Computed values

compound & symmetry & case & theory & remark & volume [Å^3/atom] & experimental value \\
\hline
cubic MgPdNiIn & #216 & - & DFT-LDA & - & 15 & - \\
orthorhombic Ru$_7$Pt & #42 & - & r2SCAN meta-GGA & - & 14 & - \\
tetragonal K$_2$SrCdSb$_2$ & #115 & - & HSE06 hybrid DFT & - & 37 & - \\
monoclinic C$_6$H$_8$N$_2$O$_2$ & #14 & ε$_{biax}$ = -1.2% in the (001) plane & rVV10 & - & 8 & unstrained C6H8N2O2 (P21/c): volume 8.64 Å³/atom (173 K, diffraction) \\
monoclinic Mg$_4$Zn$_3$CdS$_8$ & #5 & - & DFT (PBEsol) & - & 22 & - \\
cubic LiBC$_4$N$_4$ & #215 & - & PET-OMAD-S+D3(BJ) (machine-learned potential) & - & 16 & - \\
monoclinic RbKAuAs & #11 & - & PET-OMat-S (machine-learned potential) & - & 33 & - \\
monoclinic RbRuS$_2$ & #15 & - & PET-OMat-S (machine-learned potential) & - & 28 & - \\
triclinic Sn$_4$Ge$_{10}$SiC & #1 & ε$_{biax}$ = -0.75% in the (001) plane & GFN1-xTB (tight binding) & - & 24 & - \\
tetragonal GeSnC & #119 & - & DFT (PBEsol) & - & 18 & - \\
tetragonal Pb$_2$B$_2$SiO$_7$ & #113 & - & DFT (PBEsol) & - & 11 & - \\
Sc6ZnTe2 & P-62m & - & PET-OMat-S (machine-learned potential) & - & 23 & - \\
monoclinic RuFeP$_4$ & #10 & ε$_{biax}$ = -1% in the (001) plane & HSE06 hybrid DFT & - & 13 & - \\
TaNb3B4 & Pm-3m & -0.8% uniaxial strain along [110] & r2SCAN meta-GGA & - & 12 & - \\
AuSrS2 & R-3m, #166 & - & HSE06 hybrid DFT & doubtful: the cell's symmetry or starting geometry may have kept it from a lower structure & 34 & - \\
monoclinic C$_6$H$_4$BCl$_3$N$_2$S & #12 & - & r²SCAN+D3(BJ)+SOC & - & 14 & - \\
ZnTiO3 & Pnma & - & r²SCAN+SOC & - & 10 & - \\
hexagonal LaFI$_2$ & #194 & - & PBEsol+D3(BJ) & - & 28 & - \\
brannerite-type ZnV2O6 & C2/m & +2% uniaxial strain along [001] & DFT (PBEsol) & - & 11 & unstrained ZnV2O6 (C2): volume 11.07 Å³/atom (diffraction) \\
tetragonal Co$_4$Ni$_5$In & #123 & - & DFT (PBEsol) & - & 11 & - \\
tetragonal GeSnTe$_2$ & #123 & - & HSE06 hybrid DFT & - & 29 & - \\
ZnBi2O4 & C2/m & - & r2SCAN meta-GGA & - & 15 & - \\
Pb3MgSe4 & R-3m & -0.75% uniaxial strain along [1-100] & PET-OMAD-S (machine-learned potential) & - & 26 & - \\
triclinic C$_6$Al$_2$Cl$_{10}$N$_2$S$_4$ & #2 & pressurized to 1 GPa & r²SCAN+D3(BJ) & - & 20 & C6Al2Cl10N2S4 (P-1) at ambient pressure: volume 22.63 Å³/atom (293 K, diffraction) \\
monoclinic FeCoPd$_4$Ni$_5$ & #8 & ε$_{biax}$ = +1.5% in the (001) plane & SevenNet-0 (machine-learned potential) & - & 13 & - \\
tetragonal LiSr$_2$AuO$_4$ & #123 & - & r2SCAN meta-GGA & - & 14 & - \\
monoclinic CsAgAu$_2$Se$_2$ & #12 & ε$_{biax}$ = +0.8% in the (001) plane & DFT (PBEsol) & - & 31 & - \\
monoclinic LiNi$_2$Ga$_3$O$_8$ & #8 & - & PBE+U & - & 10 & - \\
Ti6RuTeSe & P-6 & - & r2SCAN meta-GGA & - & 17 & - \\
triclinic BiSbS$_4$ & #2 & - & r²SCAN+D3(BJ) & - & 24 & - \\
CsCl-type CoFe & - & [001] axis strained uniaxially by +0.8% & EAM (force field) & - & 11 & unstrained CoFe (Pm-3m): volume 11.66 Å³/atom (diffraction) \\
tetragonal PdNiSn & #129 & - & r2SCAN meta-GGA & - & 16 & - \\